Calculated properties

Within rev-vdW-DF2, a nanosheet of SnGeSeTe (P2₁/m, #11) (2-layer slab) is found to have a nearest-neighbor distance averaged over all atoms of 2.716 Å, a thickness between the outermost atoms of 8.830 Å and a mean interlayer spacing ⟨d⟩ of 5.970 Å. Within r2SCAN+SOC, a neutral V vacancy in Ta2VB6 (R-3m) (36-atom cell) is found to have a density of electronic states g(E) within roughly 0.4 eV on either side of the Fermi level of 0.318 states/eV per atom. The (100) facet of CdHg₄S₅ (Imm2, #44) (8.3 Å thick film) was studied in r2SCAN, where its nearest-neighbor distance averaged over all atoms equals 2.487 Å, its extent of the slab's atomic coordinates along the surface normal equals 6.718 Å and its minimum nearest-neighbour distance equals 2.475 Å. Within rev-vdW-DF2, Se at the Te position (site 6 of 7) in GeBi₃SbTe₇ (P3m1, #156) (substituted fraction x = 1/21) is found to have a length of lattice vector a of 4.358 Å, a c-axis length of 23.72 Å, a mean distance between the dopant and its 3 nearest neighbours of 2.907 Å and a ΔV/V (per-atom volumes) of -0.760 %. B4P3N (Cm) was studied in LDA, where its N–neighbour distance averaged over the 4 closest atoms equals 1.709 Å and its P–neighbour distance averaged over the 4 closest atoms equals 1.915 Å. fcc Ir (Fm-3m) was studied in r2SCAN, where its atomic volume equals 14.2 Å^3/atom. Experiment gives it a volume of 14.15 Å³/atom (diffraction). Within PBEsol, the (001) facet of c-Na₃PS₄ (10.4 Å thick film) is found to have a calculated band gap of 2.44 eV. In experiments on bulk Na3PS4 (P-421c), the band gap is 4.05 eV (powder, UV-vis diffuse reflectance). Within PBE, the (112̄0) facet of In₂AlP₃ (P3m1, #156) (4.1 Å thick film) is found to have a calculated band gap of 2.00 eV. Al at the Ge position in Cd₂SnGeO₆ (R3, #146) (substituted fraction x = 1/4) was studied in PBE+D3(BJ) (remark: doubtful: the moment doesn't fit the electron count, so bands are partly filled on this k-mesh), where its total spin moment ms of the cell equals 0.587 μB and its max. atomic spin moment ms equals 0.038 μB. A neutral Si vacancy defect (next to 2 Co, 2 Ni and 6 Si) in CoNi₃Si₈ (Cmmm, #65) (24-atom simulation cell, with respect to the elemental phases) was studied in PBEsol, where its formation enthalpy equals 1.88 eV. A sheet of BiTeI (P3m1) (2 layers) was studied in PBE+D3(BJ), where its cleaving energy equals 0.32 J/m^2. Within PBE+D3(BJ), a nanosheet of 1T-HfS₂ (P3̄m1, #164) (4-layer slab) is found to have an ionization potential (IP) of 6.30 eV.